CrN (I4/m), Co substituting for Cr, 1 in 12 by DFT-r2SCAN -> unit-cell parameter a 7.502 angstrom, lattice constant c 3.110 angstrom, doped-site bond distance d_avg, averaged over the 4 nearest neighbours 1.889 angstrom, change in cell volume per atom -0.235 %
GaAl4PAs4 (Cm, no. 8), As-site Ge (site 4 of 4), 1-in-16 replacement by DFT-r2SCAN -> unit-cell parameter a 20.75 angstrom, b lattice parameter 3.977 angstrom, lattice constant c 5.651 angstrom, doped-site bond distance d_avg, averaged over the 4 nearest neighbours 2.441 angstrom, change in cell volume per atom 0.295 %
LaPdGa (P31m, no. 157), Ga-site In, 1-in-9 replacement by DFT-r2SCAN -> unit-cell parameter a 7.337 angstrom, lattice constant c 4.245 angstrom, doped-site bond distance d_avg, averaged over the 6 nearest neighbours 2.897 angstrom, change in cell volume per atom 1.287 %
Zr5Ga2Sb (Fmmm, no. 69), Sb-site Sn, 1-in-4 replacement by DFT-r2SCAN -> unit-cell parameter a 10.29 angstrom, b lattice parameter 10.30 angstrom, lattice constant c 12.63 angstrom, doped-site bond distance d_avg, averaged over the 10 nearest neighbours 3.048 angstrom, change in cell volume per atom 0.250 %
AgGa3As2Se2 (P-4m2), Pb substituting for Ga (next to 2 As and 2 Se), 1 in 12 by DFT-r2SCAN -> unit-cell parameter a 4.040 angstrom, lattice constant c 12.00 angstrom, doped-site bond distance d_avg, averaged over the 4 nearest neighbours 2.770 angstrom, change in cell volume per atom 2.630 %
V3RuCN (C2) by DFT-r2SCAN -> unit-cell parameter a 5.751 angstrom, b lattice parameter 7.751 angstrom, lattice constant c 4.102 angstrom, ρ_calc 7.256 g/cc, nearest-neighbor distance averaged over all atoms 1.999 angstrom, average nearest-neighbor distance around V (CN = 3) 2.014 angstrom
β-triuranium octoxide by DFT-PBEsol -> unit-cell parameter a 6.977 angstrom, b lattice parameter 11.46 angstrom, lattice constant c 8.258 angstrom [expt.: a = 7.069, b = 11.445, c = 8.303 Å (diffraction, on the paper's own axes)]
ordered Mg0.75Cd0.25O (Cmmm, no. 65), Cd-site Ga, 1-in-4 replacement by DFT-r2SCAN -> unit-cell parameter a 6.161 angstrom, b lattice parameter 8.691 angstrom, lattice constant c 3.074 angstrom, doped-site bond distance d_avg, averaged over the 6 nearest neighbours 2.087 angstrom, change in cell volume per atom -0.603 %